Within r²SCAN, Co2Ni2Cu (P-3m1) (remark: the magnetic order is undecided) is found to have a largest atomic moment of 1.93 μB, a magnetisation of 0.00 T, a size of the spin polarisation at Fermi level of 0.00 % and a lead of parallel spins over the best other order of 0.0 meV per magnetic atom.
Within r2SCAN+U, FeO5SbSr (C2/c, no. 15) is found to have a density of 5.22 g/cm³ and an energy above competing phases of 18 meV/atom.
Within r2SCAN+U with independent particles and r2SCAN+U's gap, alpha-MnMoO4 (C2/m, no. 12) is found to have a spread of the onset of absorption between polarisations of 0.22 eV, an electronic permittivity by independent particles of 4.63, an absorption coefficient at 589 nm of 0.00 per μm and a limiting solar efficiency of a film 50 nm thick of 4.0 %.
the copper ruthenium oxide CuRuO4 (Pnc2, no. 30) was studied in HSE, where its volume equals 10 Å³ per atom.
Within r2SCANh, the barium vanadium oxide BaV4O9 (P2/c, no. 13) is found to have a volume of 12 Å³ per atom. In the lab, it shows a volume of 11.75 Å³/atom (293 K, diffraction).
Within r²SCAN, the zirconium tin boride Zr5Sn3B (P63/mcm, no. 193) is found to have a bulk modulus of 116 GPa.
Ag2Ga2Te3Se (C2) was studied in r2SCAN+rVV10, where its formation energy equals -0.3 eV per atom.
Within r²SCAN, Mg2Pd7Hg3 intermetallic (I4/mmm, no. 139) is found to have a phonon-limited resistivity at 300 K of 11 μΩ cm.
Co2O8Te3 (C2/c, no. 15) was studied in r2SCAN+U+rVV10, where its volume equals 14 Å³ per atom.
Within r²SCAN, the lithium strontium nitride LiSrN (P42/mmc, no. 131) is found to have a field gradient Vzz at N of -1.66 10²¹ V/m², an asymmetry η of the gradient at N of 0.39 and a quadrupole coupling of ¹⁴N of 0.820 MHz.
the sodium platinum selenide NaPt2Se3 (P63mc, no. 186) was studied in r²SCAN, where its formation energy equals -0.7 eV per atom.
A (11-20)-oriented surface of Hf2MoAl3 intermetallic (P63/mmc, no. 194) was studied in r²SCAN, where its work function equals 4.2 eV.
Within r2SCAN+rVV10, a (0 0 1)-oriented surface of europium dysprosium copper sulfide EuDyCuS3 (Pnma, no. 62) is found to have a surface energy of 1.0 J/m².
HfMoN2 (Pnma) was studied in HSE, where its free path beyond which half of the heat is carried at 300 K by the Boltzmann equation in HSE06 equals 51.8 nm and its share of the heat-carrying phonons' scattering that is by four-phonon collisions at 300 K by the Boltzmann equation in HSE06 equals 2.5 %.
Cd2TeSe (R3m) was studied in HSE, where its calculated band gap equals 1.0 eV.
Within HSE, AlGeTe3 (R-3, no. 148) is found to have a calculated least direct gap of 1.79 eV and a calculated band gap with spin-orbit coupling of 1.49 eV.
Within r²SCAN, the scandium aluminum oxide Sc4Al2O (I4/mmm, no. 139) is found to have a magnetic moment of 0.0 μB per atom.
Within HSE, HfLaO6Sb (P312, no. 149) is found to have a lattice thermal conductivity in HSE06 at 300 K in the best direction of 7.03 W/(m K).
CsAuP (Cmce) was studied in r2SCAN+rVV10, where its volume equals 30 Å³ per atom.
CeNi4Zn8 intermetallic (I4/mmm, no. 139) was studied in r²SCAN, where its density equals 8.18 g/cm³, its energy above competing phases equals 31 meV/atom, its cohesive energy equals 2.91 eV/atom and its states at Fermi level equals 0.64 per eV per atom.
Cu2MoO5 (C2/m) was studied in r2SCAN+U, where its free path beyond which half of the heat is carried at 300 K by the Boltzmann equation in r2SCAN+U equals 10.1 nm and its share of the heat-carrying phonons' scattering that is by four-phonon collisions at 300 K by the Boltzmann equation in r2SCAN+U equals 26.0 %.
LaNbO6Te (P-1, no. 2) was studied in HSE (remark: without LO-TO splitting), where its highest zone-center phonon equals 923 cm⁻¹.
Within Boltzmann equation in r2SCAN+rVV10, with Ni's mass set to 1, Gd2Ni2Cl (P-6m2) (temperature: 300, mass of: Ni, mass: 1.0) is found to have a mean width of the phonons, as a share of their frequency, at 300 K by the Boltzmann equation in r2SCAN, with one element's mass changed of 5.04 %, a share of the lattice thermal conductivity that is tunnelling between modes at 300 K by the Boltzmann equation in r2SCAN, with one element's mass changed of 2.80 %, a share of the heat-carrying phonons' scattering that is by four-phonon collisions at 300 K by the Boltzmann equation in r2SCAN, with one element's mass changed of 16.2 % and a free path beyond which half of the heat is carried at 300 K by the Boltzmann equation in r2SCAN, with one element's mass changed of 6.5 nm.
Within ensemble Monte Carlo (on r2SCAN's valleys corrected by HSE06, with an input set by hand), the silver zinc gallium sulfide AgZn2GaS4 (I-42m, no. 121) (bands: hse06, direction: fastest, kelvin: 300, field: 100, length: 50, mass: 0.21, screening: 0.065) (remark: with an input chosen by hand) is found to have a maximum drift velocity of electrons of 1.71 10⁷ cm/s, a field at which electrons reach 90% of their maximum velocity of 65 kV/cm, a field at the electrons' peak velocity of 85 kV/cm, a fall of the electrons' velocity between the field of its maximum and twice that field of 33 %, a drift velocity of electrons at 100 kV/cm of 1.66 10⁷ cm/s and a mean energy of electrons at 100 kV/cm of 0.532 eV.